r²SCAN gives LaNiO2 in P4/mmm (at 10 GPa) a volume of 12.4 Å³ per atom.
GGA-PBEsol predicts that ZrPt8 in I4/mmm, no. 139 has a volume of 15.4 Å³ per atom.
PBEsol+D3 gives Cd3Mg3S4Se2 in C2/m a volume of 19.3 Å³ per atom.
GGA-PBEsol gives dizirconium silicide (Zr2Si) in I4/mcm, no. 140 (uniaxially strained by +0.75% along [001]) a volume of 18.9 Å³ per atom. Experimentally, unstrained Zr2Si (I4/mcm) has a volume of 19.39 Å³/atom (diffraction).
MACE-MPA-0 (machine-learned potential) gives CsInMo2O8 in P-3m1, no. 164 a volume of 22.3 Å³ per atom.
optB88-vdW gives Ga2B2NAs3 in Amm2, no. 38 a volume of 16.1 Å³ per atom.
r²SCAN predicts that In7N3Sb2As2 in P1, no. 1 (1.5 GPa) has a volume of 22.9 Å³ per atom.
PET-OMat-S (machine-learned potential) gives TaRhCoZn in F-43m, no. 216 (biaxially strained by +3.6% in the (110) plane) a volume of 14.6 Å³ per atom.